DFT results

r2SCAN gives ZnSnBr6 (space group R-3, #148) a second-order elastic constant C33 of 64.40 GPa, a second-order elastic constant C44 of 16.48 GPa, a Hill-averaged Poisson ratio of 0.271, a v_L (polycrystal) of 3.094 km s⁻¹, a S-wave velocity of the polycrystalline material of 1.734 km s⁻¹ and an elastic Debye temperature θ_D of 188.9 K.
WC predicts that Mg5Pd4Pt (space group P4/mmm, #123) (remark: doubtful: it includes the strain energy of another functional's geometry) has a formation energy from the elements of -0.75 eV/atom.
When unstrained CrS (monoclinic, C2/c) is measured, the ordered moment is 3.4 μB (for Cr, neutron diffraction). r2SCAN predicts that CrS (chromous sulfide) (space group P63/mmc, #194) (-1.2% (0001) biaxial strain) has a density of states N(E) averaged over approximately E_F ± 0.2 eV of 0.840 states/eV per atom, a Fermi-surface average of v_F of 2.864 10⁵ m/s, a maximum spin magnetic moment on a single atom of 3.159 μ_B, an orbital contribution to the magnetic moment of the most magnetic element of -0.018 μ_B, an energy relative to the unstrained structure of 1.826 meV/atom and a mean biaxial stress (tension positive) of -1.835 GPa.
r2SCAN gives GaAlBP3 (space group Cm, #8) a conduction-band effective mass of 0.36 m₀.
LDA predicts that Na4Si3Ge (space group Pmm2) (-1% biaxial strain in the (010) plane) has a density of states N(E) averaged over approximately E_F ± 0.2 eV of 0.260 states/eV per atom.
In the lab, C5FeO5 (C2/c) at ambient pressure shows a highest zone-centre phonon of 2116 cm⁻¹ (120 K, Raman spectroscopy). rVV10 gives C5FeO5 (space group C2/c) (at 3 GPa) (remark: without LO-TO splitting) a highest phonon wavenumber at q = 0 (without LO–TO splitting) of 2088 cm^-1.
When unstrained UGe2 (orthorhombic, Cmmm) is measured, the band gap is 0 eV (a metal, no gap). HSE06 gives UGe2 (uranium digermanide) (space group Cmmm, #65) (+4.5% (100) biaxial strain) a theoretical bandgap energy of 0.00 eV.
PBEsol gives AgNi8CuSn2 (space group P3m1, #156) a formation energy from the elements of 0.01 eV/atom.
MS-B86bl predicts that PdPtMnTe6 (space group P312, #149) has a net spin moment of 0.34 μ_B/atom.
PBEsol gives RuCo3Ni4Ge4 (space group P3m1, #156) an average volume per atom of 11.7 Å³/atom.
PET-MAD-S 1.6 (machine-learned potential) gives RbZnBi (space group P4/nmm, #129) a formation energy from the elements of -0.36 eV/atom.
optPBE-vdW predicts that RhNiCuAl (space group Pmmm, #47) has an average volume per atom of 12.7 Å³/atom.
GW (G0W0 from r²SCAN) gives HgZn3S4 (space group P3m1) (+1% biaxial strain in the (0001) plane) a theoretical E_g^dir of 1.932 eV.
r2SCAN gives Li4ZrS4 (space group I-42m, #121) a median energy of optical transitions of 6.321 eV.
Experimentally, unstrained PbTiO3 (I4/m) has a = 12.385, c = 3.82 Å (293 K, synchrotron powder diffraction). Experimentally, unstrained PbTiO3 (P4mm) has a density of 7.9 g/cm³ (single crystal). r2SCAN gives pre-perovskite lead(II) titanate (space group I4/m, #87) (uniaxial [001] strain of -2.4%) a unit-cell parameter a of 12.61 Å, a c-axis length of 3.699 Å, a ρ_calc of 6.843 g/cc, a mean nearest-neighbour distance of 1.915 Å, a shortest Pb nearest-neighbour distance of 2.243 Å and a longest Pb–neighbour distance in the first coordination sphere of 2.580 Å.
WC predicts that RuFe2ZnC (space group P4/mmm, #123) has a net spin moment of 0.78 μ_B/atom.
HSE12 gives Y6FeSb2 (space group P-62m, #189) a theoretical bandgap energy of 0.00 eV.
PBEsol predicts that CsCdCO3F (space group P-6m2, #187) has a frequency of the lowest Γ-point optical mode (negative values denote imaginary frequencies) of -294.0 cm^-1, a mean electronic dielectric constant ε_∞ of 3.149 and a direction-averaged n(0) of 1.774.
HSE06+D3 gives C2H12N12O4 (space group C2/c, #15) (external pressure of 2 GPa) a longest O–neighbour distance in the first coordination sphere of 1.005 Å and a ΔV/V of -6.130 %.
r2SCAN gives LiMgPtPb (space group F-43m, #216) a theoretical bandgap energy of 0.00 eV.
r2SCAN gives MgPb4SSe4 (space group I4/m) (+1% biaxial strain in the (001) plane, other dimensions held) a conduction-band effective mass of 0.23 m₀.
MACE-MPA-0 (machine-learned potential) gives BaLuCuFeO5 (space group P4mm, #99) (uniaxial [110] strain of +0.75%) (remark: not the ground state) an energy relative to the unstrained structure of 0.597 meV/atom and a σ_uniaxial (tensile > 0) of 1.904 GPa.
Measurements on Ni2Si (orthorhombic, Pnma) find a density of 7.4 g/cm³ (298 K). PBEsol predicts that Ni2Si (space group Fm-3m) has a ρ_calc of 6.661 g/cc, a mean nearest-neighbour distance of 2.275 Å, a unit-cell parameter a of 5.254 Å and an average nearest-neighbor distance at the 4-coordinate Ni site of 2.275 Å.
PBEsol predicts that Hf2CrAg (space group P4/mmm, #123) (remark: without LO-TO splitting) has a highest phonon wavenumber at q = 0 (without LO–TO splitting) of 230 cm^-1.